Calculations on HfSi2O6 in C2, monoclinic with PET-MAD-S 1.6 (machine-learned potential) yield a volume of 15.1 Å³ per atom.

Calculations on LaRhSi3 in I4mm, tetragonal (shear strain of +1.2% between the [100] and [001] directions) with DFT-PBEsol yield a density of states within about 0.2 eV of the Fermi level of 0.353 states/eV per atom, an energy relative to the unstrained cell of 0.567 meV/atom and a shear stress of 0.870 GPa.

With SevenNet-l3i5 (machine-learned potential), we obtain for Mn2CoPt in P4/mmm, tetragonal an elastic constant C44 of 104.5 GPa, a Poisson's ratio (Hill average) of 0.336, a longitudinal speed of sound in a polycrystal of 4.895 km/s, a transverse speed of sound in a polycrystal of 2.435 km/s and an elastic Debye temperature of 340.3 K.

Calculations on TiSb in F-43m with SCAN (remark: doubtful: it includes the strain energy of another functional's geometry) yield an energy relative to the P63/mmc structure of 767.5 meV/atom.

In experiments on unstrained PtS (P42/mmc), the volume is 18.36 Å³/atom (diffraction). Calculations on tetragonal PtS (+1% biaxial strain parallel to (001)) with SevenNet-0 (machine-learned potential) yield a volume of 19.4 Å³ per atom.

Calculations on Na9Si4 in Cmcm, orthorhombic with DFT-PBEsol yield a formation energy of 0.07 eV per atom.

Experiment gives unstrained TlBiS2 (R-3m) a = 4.104, c = 21.93 Å (X-ray diffraction). Calculations on TlBiS2 in R-3m, rhombohedral (ε_[11-20] = -1.2%, uniaxial) with DFT-PBEsol yield a lattice constant a of 4.082 Å, a lattice constant c of 21.82 Å, a density of 7.615 g/cm³, a mean distance to the nearest neighbour of 2.899 Å, a shortest distance from Bi to its first shell of neighbours of 2.824 Å and a longest distance from Bi to its first shell of neighbours of 2.831 Å.

With DFT-r2SCAN, we obtain for Cs3Ag3Bi2 in P-6m2 a volume of 41.7 Å³ per atom.

Calculations on D022 NbAl3 in I4/mmm (+2.25% biaxial strain in the (001) plane, other dimensions held) with DFT-PBE yield a density of states within about 0.2 eV of the Fermi level of 0.139 states/eV per atom.

Calculations on hexagonal close-packed Ir (+2% biaxial (0001) strain at constant perpendicular cell length) with GFN1-xTB (tight binding) yield an energy relative to the unstrained cell of 18.45 meV/atom and a mean in-plane stress, positive in tension of 8.305 GPa.

Calculations on alpha-Bi2SeO5 in Aem2 (+0.8% biaxial strain in the (001) plane) with PBE0 (remark: doubtful: the step to a band edge, which was taken from another method's bands, may not hold here) yield a computed band gap of 4.69 eV.

Calculations on CaAg3 in I4/mmm, tetragonal with DFT-PBE yield a density of states within about 0.2 eV of the Fermi level of 0.392 states/eV per atom and a mean Fermi velocity of 8.831 10⁵ m/s.

With PET-OMAD-S+D3(BJ) (machine-learned potential), we obtain for In4PAs3 in Cmm2, orthorhombic (+3.6% biaxial (100) strain at constant perpendicular cell length) (remark: without LO-TO splitting) a highest zone-center phonon frequency of 288 cm⁻¹.

With rev-vdW-DF2, we obtain for BN in Fmm2, orthorhombic (ε_[100] = -2.4%, uniaxial) a lowest optical phonon at the zone centre (negative if imaginary) of 740.2 cm⁻¹.

With DFT-PBE, we obtain for InSc4N5 in I4/m, tetragonal (remark: doubtful: it includes the strain energy of another functional's geometry) a formation energy of -1.45 eV per atom.

Calculations on Y3AlN4 in Pm, monoclinic with r²SCAN+D3(BJ) yield a hole mass (harmonic mean over directions) of 0.798 m_e.

Calculations on Pb2SnTiO6 in Pmm2, orthorhombic with DFT-PBE yield a mean electron effective mass of 0.60 electron masses.

Calculations on Gd2AuSn4 in P-4m2 (+1.2% uniaxial strain along [100]) with DFT-PBEsol yield a net magnetic moment of 2.00 μB per atom.

With PBE+U, we obtain for CsAlMnO4 in Imm2, orthorhombic a lattice constant a of 5.607 Å, a lattice constant b of 9.150 Å and a lattice constant c of 10.20 Å.

Calculations on TiYAl2O6 in P4/mmm, tetragonal with DFT-PBEsol yield a density of states within about 0.2 eV of the Fermi level of 0.281 states/eV per atom, a spin polarisation near the Fermi level of 99.78 % and a largest spin moment on one atom of 0.975 μB.

With MACE-MPA-0+D3(BJ) (machine-learned potential), we obtain for Ba3Ti2SnO9 in Pmm2 a volume of 13.5 Å³ per atom.

Calculations on In2GaAlO6 in R3 (at 10 GPa) with DFT-PBE yield a change in volume of -5.469 %.

When unstrained Si3N4 (amorphous) is measured, the band gap is 5.0 eV (stoichiometric). Calculations on β-Si3N4 (+1% biaxial strain parallel to (11-20)) with GFN1-xTB (tight binding) yield a computed band gap of 4.89 eV.

With MACE-MPA-0 (machine-learned potential), we obtain for ScNbO4 in Cmmm, orthorhombic a formation energy of -3.14 eV per atom.